DFT (r2SCAN) predicts that LaBiSb4 (lanthanum bismuth antimonide) (P2_1/m, monoclinic) has a volume of 32.7 Å³ per atom.
DFT (r2SCAN) predicts that NpCoSi2 (neptunium cobalt silicide) (Cmcm, orthorhombic) has a volume of 16.3 Å³ per atom.
DFT (r2SCAN) gives CuTiSbTe2 (P-3m1, trigonal) a volume of 25.8 Å³ per atom.
r2SCAN+rVV10 predicts that Na2InAlSe4 (sodium indium aluminum selenide) (I-4, tetragonal) has a volume of 27.4 Å³ per atom.
DFT (r2SCAN) predicts that LiCu2PS4 (Pmn21) has a volume of 17.9 Å³ per atom.
r2SCAN0 predicts that Ba2SrCl6 (Immm) has a volume of 31.3 Å³ per atom.
r2SCAN+rVV10 predicts that KNaAu2O4 (potassium sodium gold oxide) (P2/m, monoclinic) has a volume of 15.7 Å³ per atom.
DFT (r2SCAN) gives intermetallic ScRuAl (Cmcm, orthorhombic) a volume of 16.5 Å³ per atom.
DFT (r2SCAN) predicts that intermetallic RbPt4Tl (Cmmm, orthorhombic) has a volume of 22.5 Å³ per atom.
DFT (r2SCAN) gives triclinic CuWO4 a volume of 11.1 Å³ per atom. Measurements on it find a volume of 11.02 Å³/atom (diffraction).
DFT (PBE) predicts that intermetallic TmPdPtSn (F-43m, cubic) has a volume of 19.2 Å³ per atom.
r2SCAN+rVV10 predicts that Cu2PdI4 (copper palladium iodide) (I4/m, tetragonal) has a volume of 30.4 Å³ per atom.
r2SCAN+U predicts that KFeGeO4 (Cc) has a volume of 16.1 Å³ per atom.
DFT (r2SCAN) gives AcAlO3 (actinium aluminum oxide) (Pm-3m, cubic) a volume of 11.5 Å³ per atom.
DFT (PBE) predicts that intermetallic KNi2In9 (P6/mmm, hexagonal) has a volume of 25.1 Å³ per atom. Experimentally, it has a volume of 23.64 Å³/atom (293 K, diffraction).
DFT (r2SCAN) gives Na2Li3B5O10 (P21/c) a volume of 9.7 Å³ per atom.
DFT (r2SCAN) predicts that TaVC2 (tantalum vanadium carbide) (P6_3/mmc, hexagonal) has a volume of 10.0 Å³ per atom.
DFT (r2SCAN) gives intermetallic VPdGa (F-43m, cubic) a volume of 16.4 Å³ per atom.
HSEsol gives Tl2HgSnTe4 (thallium mercury tin telluride) (I-42m, tetragonal) a volume of 31.8 Å³ per atom. Experimentally, it has a volume of 31.54 Å³/atom (175 K, diffraction).
DFT (r2SCAN) predicts that Li7Au2As3 (lithium gold arsenide) (Imm2, orthorhombic) (without spin polarization) has a volume of 14.9 Å³ per atom.
r2SCAN+rVV10 predicts that K4Cu3Cl8 (I4/mmm) has a volume of 26.3 Å³ per atom.
DFT (r2SCAN) predicts that intermetallic Ca6NiCd2 (Immm, orthorhombic) has a volume of 31.3 Å³ per atom.
r2SCAN+U predicts that Ag2V2F15 (silver vanadium fluoride) (P-1, triclinic) has a volume of 15.6 Å³ per atom.
r2SCAN+rVV10 predicts that BaHg2ZnTe4 (barium mercury zinc telluride) (I-42m, tetragonal) has a volume of 32.4 Å³ per atom.
DFT (r2SCAN) predicts that intermetallic Fe3Ni (P4/mmm, tetragonal) has a volume of 11.6 Å³ per atom.
hybrid DFT (HSE06) gives BaSiO3 (P2_12_12_1, orthorhombic) a volume of 16.2 Å³ per atom.
r2SCAN+rVV10 predicts that KCrVO6 (P-1) has a volume of 13.9 Å³ per atom.
DFT (PBE) gives V3Cr4Si2B10 (Cmmm, orthorhombic) a volume of 8.4 Å³ per atom.
r2SCAN+rVV10 predicts that TlPb2ScS4 (R-3m) has a volume of 25.0 Å³ per atom.
DFT (r2SCAN) gives BeThO3 (beryllium thorium oxide) (Pm-3m, cubic) a volume of 9.7 Å³ per atom.
DFT (r2SCAN) gives orthorhombic YInO3 a volume of 12.9 Å³ per atom. In the lab, YInO3 (P63cm) shows a volume of 13.86 Å³/atom (diffraction).
r2SCAN+U+rVV10 predicts that KCrF3 (I4/mcm) has a volume of 14.4 Å³ per atom. Measurements on KCrF3 (I4/mcm) find a volume of 14.69 Å³/atom (diffraction).